DFT results

crystal	symmetry	system	functional	remark	result	expt.
Sn2GeSeTe2	P3m1	(11-20) slab, thickness t = 4.3 Å	DFT-PBEsol	doubtful: it includes the strain energy of another functional's geometry	surface energy 0.26 J/m2	-
niobium pentoxide	-	isolated sheet	DFT-r2SCAN	-	electron affinity 6.34 eV	-
WMo2	Fmmm	(010) surface, 8.9 Å film	rev-vdW-DF2	doubtful: it includes the strain energy of another functional's geometry	surface energy 3.25 J/m2	-
MnZnSe2	R3m	-	PBEsol+U	-	largest spin moment on one atom 4.567 μB	-
HfZrN2	C2/m	(010) slab, thickness t = 6.4 Å	DFT-r2SCAN	-	work function 3.92 eV	-
rock salt zinc oxide	Fm-3m	-	PBE+D3(BJ)	-	lattice constant a 4.302 Å	a = 4.28 Å (NaCl type)
MnFePd3Ni3	Pmmm	Li_Pd (next to 4 Mn, 4 Ni and 4 Pd), 16.7% Li-doped	DFT-r2SCAN	-	density of states within about 0.4 eV of the Fermi level 0.479 states/eV per atom; spin polarisation near the Fermi level -44.02 %; net spin moment of the cell 20.11 μB; largest spin moment on one atom 3.979 μB	-
Li2RuSb2	Cmcm	(010) slab, thickness t = 7.0 Å	DFT (LDA)	-	density of states within about 0.2 eV of the Fermi level 0.398 states/eV per atom	-
In3Ga2PAs4	Imm2	(100) surface, 8.4 Å film	DFT-PBE	-	ionization potential 4.91 eV	-
rutile vanadium dioxide	P4_2/mnm	(001) slab, thickness t = 7.1 Å	DFT-PBEsol	-	work function 4.91 eV	VO2 (P21/c): work function = 4.81 eV
lanthanum aluminate	I4/mcm	(100) slab, thickness t = 5.4 Å	HSE06@PBE	-	electron affinity 1.51 eV	-
cadmium stannate	Pbam	neutral Cd_Sn, relative to the pure elements, supercell of 28 atoms	DFT-PBEsol	-	formation energy 5.09 eV	-
lithium orthotellurate	R-3	(10-11) slab, thickness t = 15.0 Å	HSE06@PBE	-	electron affinity 1.91 eV	-
YAl2N3	P21/m	(100) surface, 5.6 Å film	DFT-PBE	doubtful: it includes the strain energy of another functional's geometry	surface energy 2.80 J/m2	-
ferroelectric lithium niobate	-	(11-20) slab, thickness t = 10.3 Å	DFT-PBE	-	electron affinity 3.91 eV	LiNbO3 (R3c): electron affinity = 1.5 eV
SnPS3	-	Pb_Sn in a sheet, 1-in-6 replacement	HSE06@PBE	-	ionization potential 6.26 eV	-
ilmenite zinc metastannate	-	(0001) slab, thickness t = 14.0 Å	PBEsol+D3(BJ)	-	ionization potential 6.82 eV	-
HfNi3	P6_3/mmc	(0001) slab, thickness t = 10.7 Å	DFT-r2SCAN	doubtful: it includes the strain energy of another functional's geometry	surface energy 2.28 J/m2	-
Ba4HfZrPb2O12	I4/mmm	-	SevenNet-l3i5 (machine-learned potential)	-	bulk modulus 126 GPa	-
GeSiO4	C222_1	neutral V_Si, relative to the pure elements, supercell of 24 atoms	DFT-r2SCAN	-	formation energy 15.48 eV	-
hafnium oxide	-	thin (100)-oriented layer, ≈8 Å thick, O → Se substitution at the outermost O sites	optB88-vdW	-	ionization potential 5.79 eV	-
PbMgSe2	R-3m	-	DFT-r2SCAN	-	volume 24.9 Å³/atom	-
BiSbSe2Te	R3m	-	PBE+D3(BJ)	-	bulk modulus 40 GPa	BiSbSe2Te (alloy, R-3m): bulk modulus = 46.5 GPa (high-pressure X-ray diffraction)
zinc blende indium phosphide	-	(110) slab, thickness t = 22.9 Å	DFT-PBEsol	-	surface energy 0.70 J/m2	surface energy = 0.86 J/m² (single crystal, (110) face, indentation bend fracture)